DFT results

| compound | symmetry | system | functional | remark | cell volume per atom [Å3/atom] | measured |
|---|---|---|---|---|---|---|
| orthorhombic lead sulfide | Cmcm, no. 63 | - | rVV10 | - | 27.0 | PbS (Fm-3m): volume = 25.86 Å³/atom (120 K, diffraction) |
| Zr2Ni3Si4 | P-3m1 | - | OFR2 | - | 15.3 | - |
| tetragonal ZrRuSi | P4/nmm, no. 129 | - | DFT-r2SCAN | - | 17.0 | ZrRuSi (P-62m): volume = 15.78 Å³/atom (diffraction) |
| orthorhombic Ca$_{2}$AgSbS$_{4}$ | Cmmm, no. 65 | - | DFT-PBEsol | - | 21.5 | - |
| rhombohedral FeCu$_{2}$Al$_{4}$ | R-3m, no. 166 | R-3m-type order, 50% pairs of dissimilar atoms | DFT-PBEsol | - | 13.5 | - |
| Rh2Al2Si | P-3m1 | - | DFT-HSE06 | - | 14.6 | - |
| tetragonal Zr$_{2}$MnIr$_{2}$CuAl$_{2}$ | P-4m2, no. 115 | - | MACE-MPA-0 (machine-learned potential) | - | 15.7 | - |
| cubic MgZrNi$_{2}$ | Fm-3m, no. 225 | - | EAM (force field) | - | 16.0 | - |
| tetragonal HfRh$_{4}$In$_{2}$Si | P4/mmm, no. 123 | (001) biaxial strain, ε = -2% | HSEsol | - | 14.9 | - |
| trigonal Cr$_{3}$NbHf$_{2}$N$_{6}$ | P3m1, no. 156 | - | SevenNet-0 (machine-learned potential) | - | 10.2 | - |
| tetragonal HfZr$_{3}$O$_{8}$ | P422, no. 89 | - | rVV10 | - | 11.5 | - |
| AuSnSb | F-43m | - | DFT (LDA) | - | 24.7 | - |
| monoclinic gold(III) chloride | P2$_{1}$/c, no. 14 | (001) biaxial strain, ε = +0.75% | r²SCAN+D3(BJ) | - | 26.1 | unstrained AuCl3 (P21/c): volume = 26.81 Å³/atom (diffraction) |
| Ag3InSn2 | P6/mmm | - | MACE-MPA-0 (machine-learned potential) | - | 24.8 | - |
| LTO La$_{2}$NiO$_{4}$ | - | at 5 gigapascals | MACE-MPA-0 (machine-learned potential) | doubtful: it relaxed to a cell whose proportions differ from the given one's by over 8% | 13.3 | La2NiO4 (Cmce) at ambient pressure: volume = 13.39 Å³/atom (diffraction) |
| TiCuNi3Al | Amm2 | - | EAM (force field) | doubtful: it relaxed to a cell whose proportions differ from the given one's by over 8% | 13.1 | - |